TaN (P-62m) by PET-OMat-S (machine-learned potential) => B$_0$ 308 GPa; vs measured: bulk modulus = 288 GPa (powder, synchrotron X-ray diffraction in a diamond anvil cell)
Mo1 N2 Nb1 (P$\bar{6}$m2, hexagonal) by PBE => B$_0$ 332 GPa